Formula	Symmetry	System	Theory	Remark	Calculated energy gap [eV]	lab value
Al<sub>3</sub>B<sub>5</sub>N<sub>8</sub>	Pm	at a pressure of 1 GPa	HSE06@PBE	-	2.76	-
SnGeSi<sub>2</sub>O<sub>8</sub>	P3	(0001) biaxial strain, ε<sub>∥</sub> = +2.4%, ε<sub>⊥</sub> = 0	HSE06@PBE	-	5.30	-
Ga<sub>3</sub>AlN<sub>4</sub>	P3m1	(0001) biaxial strain, ε<sub>∥</sub> = +3%, ε<sub>⊥</sub> = 0	HSE06@PBE	-	3.15	Ga3AlN4 (alloy, P63mc): band gap = 3.95 eV (film, 106 nm, 300 K, spectroscopic ellipsometry)
SnGeO2	P4/nmm	+1.6% biaxial strain in the (001) plane, other dimensions held	LDA	-	0.74	-
rutile titanium dioxide	P4<sub>2</sub>/mnm	-	GW (G0W0@PBE)	-	3.08	band gap = 3.03 eV (rutile, direct forbidden)
InSnTe2	P4/mmm	-	TPSS	-	0.00	-
NbSiO<sub>4</sub>	I4<sub>1</sub>md	lattice fixed to that of SiGeO<sub>4</sub>	revTPSS	doubtful: a missing or small moment may come from starting with too little spin, or none	0.00	-
GeSiCSn	Pmm2	at a pressure of 1.5 GPa	revPBE	-	0.00	-